First-principles data

LDA run on InTlS₃ (space group R3m), using the TlInSe₃ cell parameters finished: theoretical band gap = 0.00 eV
HSE06@PBE run on GaInSe₂, 2D slab, +2.4% equibiaxial in-plane strain finished: theoretical band gap = 1.94 eV
PBE run on CoCuMg₁₄O₁₆ (space group P4/mmm) finished: theoretical band gap = 0.00 eV
WC run on rock-salt CaS (space group Fm-3m), +1.5% biaxial strain in the (001) plane finished: theoretical band gap = 2.30 eV [measured: unstrained CaS (Fm-3m): band gap = 4.43 eV (roughly, an indirect gap between Γ and X, at an unstated temperature)]
PBEsol run on niobia (Nb₂O₅) (space group P2/m), -1% [010] uniaxial strain finished: theoretical band gap = 1.78 eV [measured: unstrained Nb2O5 (monoclinic, P2/m): band gap = 3.1 eV (powder, diffuse reflectance spectroscopy)]
PBE0@PBE run on InGaN2 (space group P3m1) finished: theoretical band gap = 1.96 eV [measured: In0.5Ga0.5N (alloy, wurtzite, P63mc): band gap = 1.75 eV (film, 295 K, optical absorption)]
PBE run on CrMo3O12 (space group Pm) finished: theoretical band gap = 1.01 eV
GW (G0W0@PBE) run on orthorhombic barium titanium oxide, +3% [010] uniaxial strain finished: theoretical band gap = 4.00 eV [measured: unstrained BaTiO3 (tetragonal perovskite): band gap = 3.2 eV (approximate value)]
optB88-vdW run on HfTi₃CN₃ (space group R3m), (0001)-plane biaxial strain: -1% finished: theoretical band gap = 0.00 eV
LDA run on InGaSeTe (space group P-3m1), +2% biaxial strain in the (0001) plane finished: theoretical band gap = 0.00 eV
WC run on Al₂Co (space group Cmmm) finished: theoretical band gap = 0.00 eV
PBE run on Al₃In₂P₅ (space group Imm2), (100)-plane biaxial strain: -2% finished: theoretical band gap = 1.20 eV
RPBE run on Zr₂CaBaO₆ (space group Imm2) finished: theoretical band gap = 3.83 eV
HSE06@PBE run on Ge₂SiN₄ (space group I4̄2d) finished: theoretical band gap = 3.81 eV
r2SCAN run on NbMg₁₄Na (space group P6̄m2) finished: theoretical band gap = 0.00 eV
LDA run on MoW₂VS₈ (space group P3m1), pressure: 1.5 GPa finished: theoretical band gap = 0.00 eV
HSE06@PBE run on AlGaSb₂ (space group R3m), pressure: 0.5 GPa finished: theoretical band gap = 0.73 eV
MS2 run on SnInCu (space group I4mm), pressure: 1 GPa finished: theoretical band gap = 0.00 eV
PBEsol+D3 run on CuPt-type Ga₂AsSb, -1.5% [0001] uniaxial strain finished: theoretical band gap = 0.00 eV [measured: unstrained GaAs0.5Sb0.5 (alloy, F-43m): band gap = 0.81 eV]
LDA run on LiTl (space group Fd-3m) finished: theoretical band gap = 0.00 eV
HSE06 run on VHfSe₄ (space group Cmmm) finished: theoretical band gap = 0.00 eV
PBE run on WSiC₂ (space group P3m1), (101̄0)-plane biaxial strain: +2.4% finished: theoretical band gap = 0.00 eV
PBE+D3(BJ) run on MoWSe₄ (space group P3̄m1) finished: theoretical band gap = 0.77 eV [measured: Mo0.5W0.5Se2 (monolayer, P63/mmc): optical gap = 1.65 eV (monolayer, 12 K, photoluminescence)]
LAK run on GaAlBN3 (space group P3m1), at 3 GPa finished: theoretical band gap = 3.82 eV